Computed values

[GFN1-xTB (tight binding)] Bi3SbSeTe5 (space group Cm, monoclinic) (remark: without LO-TO splitting): highest Γ-point phonon frequency = 194 1/cm
[DFT-PBEsol] ScIn2BN4 (space group P3m1): lowest zone-centre optic mode frequency (negative when imaginary) = -332.6 1/cm
[PW91] W3MoC4 (space group Amm2, orthorhombic), +2.25% uniaxial strain along [100]: density of electronic states g(E) within roughly 0.2 eV on either side of the Fermi level = 0.173 states/eV per atom
[DFT-PBEsol] Sr2InTaO6 (space group I4/m): E − E(C2/m) = 4.34 meV/atom
[DFT-PBEsol] Na2SiO3 (space group Cmc21), +2% biaxial strain in the (010) plane: longest O bond length in the first coordination shell = 1.697 Å, ε_zz (z normal to the (010) plane) = -1.639 %
[GFN1-xTB (tight binding)] Bi3SbTe6 (space group Pm, monoclinic), +4.5% biaxial strain in the (001) plane: energy difference ΔE with respect to the unstrained lattice = 21.36 meV/atom, average in-plane stress (tensile positive) = 2.455 GPa
[DFT-PBE] Ba2Mn2Sb2O (space group P6_3/mmc, hexagonal), on the lattice of Ba2Mn2Bi2O: magnetization M = 1.4 Bohr magnetons per atom
[DFT-PBEsol] Mg2ZnO3 (space group I4/mmm, tetragonal), +0.8% biaxial strain in the (001) plane: theoretical lowest direct bandgap = 3.257 eV
[SevenNet-0 (machine-learned potential)] Nb3TaO8 (space group Cmmm, orthorhombic) (remark: without LO-TO splitting): highest Γ-point phonon frequency = 601 1/cm
[GFN1-xTB (tight binding)] gallium arsenide (GaAs), -1.5% biaxial strain in the (110) plane (remark: without LO-TO splitting): highest Γ-point phonon frequency = 226 1/cm; vs measured: unstrained GaAs (F-43m): highest zone-centre phonon = 267.5 cm⁻¹ (zone-centre TO phonon)
[PBE+D3(BJ)] Ga4TeSe2S (space group P3m1, trigonal): formation energy from the elements = -0.5 eV per atom
[DFT-PBEsol] Sn2SeTe (space group P4/mmm, tetragonal): V/N = 29 Å^3/atom
[DFT (LDA)] HfSe2, sheet: ionisation energy = 5.6 eV
[BLYP] TlGaSSe, two-dimensional structure (remark: doubtful): ionisation energy = 5.4 eV
[MACE-MPA-0 (machine-learned potential)] RuCo4Cu (space group C2/m, monoclinic): VRH shear modulus G = 100.0 GPa, VRH-averaged elastic modulus E = 255.7 GPa, Poisson's ratio ν_H in the Hill approximation = 0.278, longitudinal sound speed in the polycrystalline material = 5.863 km s⁻¹, aggregate shear-wave velocity V_S = 3.253 km s⁻¹, Debye characteristic temperature from elastic data = 474.9 K
[PET-OMat-S (machine-learned potential)] HfNb3Si4 (space group Pm), +1.2% uniaxial strain along [100]: V/N = 16 Å^3/atom